First-principles data

According to r2SCAN+D3(BJ), a Te dopant on a Se site (site 2 of 2) in InSbSe [#8] (1 in 12) has a calculated largest energy gap near the Fermi level of 1.239 eV and a calculated HOMO-LUMO energy gap ΔEHL of 1.239 eV.
According to DFT-HSE06, a Ge dopant on an O site (2-fold site) in beta-MoZnO4 (6.25% Ge) has a calculated largest energy gap near the Fermi level of 1.684 eV, a calculated HOMO-LUMO energy gap ΔEHL of 1.684 eV and a total magnetic moment per cell of 2 μ_B. As measured, MoZnO4 (P2/c) has an optical gap of 3.17 eV (at an unstated temperature, by optical absorption, on a powder of microcrystals).